Simulation summary

Crystal & Symmetry & Case & Method & Remark & Magnetic moment [μB per atom] & measured \\
\hline
Fe$_4$Zn$_3$ & - & (001) thin film, approx. thickness: 10 Å, orientation: {100} (parent cubic basis), substitution: Hg for outermost Zn & DFT-HSE06 & - & 1.61 & - \\
SrFe$_2$ZrO$_6$ & Pmn2$_1$, #31 & (110) facet, 8.8 Å thick film & DFT-PBEsol & not the ground state & 0.80 & - \\
Ir$_2$Co & C2/m, #12 & - & DFT-HSE06 & - & 0.94 & - \\
FeZn$_2$ & I4/mmm, #139 & - & DFT (LDA) & - & 0.80 & - \\
WCo4Al & P-3m1 & (10-10) surface, 4.0 Å film & HISS & - & 1.38 & - \\
KAgReBr6 & P312 & - & r2SCANh & - & 0.33 & - \\
MgFe$_4$Sn$_6$ & I-42m, #121 & (001) facet, 9.5 Å thick film & BEEF-vdW & - & 0.80 & - \\
FePdP & P4/nmm, #129 & (100) facet, 9.0 Å thick film & DFT-PBEsol & - & 0.24 & - \\
ZrCoPt2 & I4/mmm & - & AM05 & - & 0.35 & - \\
CoCrAs$_2$ & Pmn2$_1$, #31 & (100) facet, 6.9 Å thick film & rMS-RPBEl & - & 0.90 & - \\
PdNiF$_6$ & R-3, #148 & (11-20) facet, 9.8 Å thick film & DFT-PBEsol & - & 0.25 & - \\
MgTm & Pm-3m, #221 & - & rev-vdW-DF2+U & - & 0.64 & - \\
hexagonal FeGe & - & - & v2-sregTM & - & 0.70 & FeGe (P213): net moment = 0.5 μB/atom (on a bulk sample) \\
RhNi3 & - & (100) film, about 8 Å thick ({0001} on the underlying hexagonal axes) & DFT-PBEsol & - & 0.77 & - \\
Ni$_3$Fe & R-3m, #166 & (11-20) facet, 6.2 Å thick film & DFT-HSE06 & doubtful: the run may have ended in a false, metastable or unconverged electronic or spin state & 1.42 & - \\
HfCrRuAl & F-43m, #216 & (110) facet, 19.8 Å thick film & AM05 & - & 0.76 & - \\
Co$_4$Ni$_5$ & I4/mmm, #139 & (001) facet, 6.9 Å thick film & DFT-r2SCAN & - & 1.26 & - \\
Hf2CrRh & P4/mmm & (110) surface, 6.8 Å film & DFT-r2SCAN & - & 0.70 & - \\
Co$_2$PdNi & P-6m2, #187 & - & DFT-PBEsol & - & 1.08 & - \\
Li3PrSb2 & No. 164 & - & DFT-PBEsol & - & 0.33 & - \\
CoNiCu$_2$ & R-3m, #166 & (11-20) facet, 6.2 Å thick film & optB88-vdW & - & 0.52 & - \\
FePt$_3$ & I4/mmm, #139 & - & DFT (LDA) & - & 0.94 & FePt3 (disordered fcc, Fm-3m): saturation moment per atom = 1 μB (disordered by cold working, low temperature) \\
Fe$_5$NiAl$_6$ & Cmmm, #65 & (010) facet, 6.0 Å thick film & MS-PBEl & - & 0.79 & - \\
L12 FePd3 & Pm-3m & (311) surface, 5.8 Å film & DFT-HSE06 & doubtful: the cells may be in different spin or electronic states, so their differences needn't come from the stated change & 1.09 & - \\